Simulation summary

* L12 AuAg3 (space group Pm-3m): EAM (force field) atomic volume 16.8 Å³ per atom
* orthorhombic ordered Ga<sub>0.5</sub>Al<sub>0.5</sub>P<sub>0.25</sub>As<sub>0.75</sub> (space group Pmm2): PET-OMat-S (machine-learned potential) atomic volume 22.9 Å³ per atom
* monoclinic MnAuO<sub>3</sub> (manganese gold oxide) (space group P2<sub>1</sub>/m): DFT-r2SCAN (remark: not the ground state) atomic volume 12.9 Å³ per atom
* HfO (space group P-62m): DFT-r2SCAN (remark: doubtful) atomic volume 12.4 Å³ per atom
* A15 V<sub>3</sub>Rh: DFT-PBEsol atomic volume 13.1 Å³ per atom; vs measured: volume 13.54 Å³/atom (diffraction)
* orthorhombic ordered Ta<sub>0.75</sub>Nb<sub>0.25</sub>Au<sub>2</sub> (space group Immm): DFT-PBEsol atomic volume 16.8 Å³ per atom
* monoclinic ordered AgGa<sub>2</sub>AsSe<sub>0.5</sub>S<sub>1.5</sub> (space group C2): PET-OMat-S (machine-learned potential) atomic volume 23.4 Å³ per atom
* triclinic CdGe<sub>2</sub>O<sub>5</sub> (space group P-1): MACE-MPA-0 (machine-learned potential) (remark: doubtful) atomic volume 11.9 Å³ per atom
* tetragonal Co<sub>2</sub>Pt intermetallic (space group I4<sub>1</sub>/amd): PET-OMat-S (machine-learned potential) atomic volume 12.6 Å³ per atom
* hexagonal EuHgPb intermetallic (space group P6<sub>3</sub>mc): PET-OMat-S (machine-learned potential) atomic volume 30.2 Å³ per atom
* orthorhombic ordered BaMgSi<sub>0.5</sub>Ge<sub>0.5</sub> (space group Pmc2<sub>1</sub>): DFT (LDA) atomic volume 26.0 Å³ per atom
* orthorhombic Ti<sub>2</sub>NbIn intermetallic (space group Cmcm): DFT-PBEsol atomic volume 17.6 Å³ per atom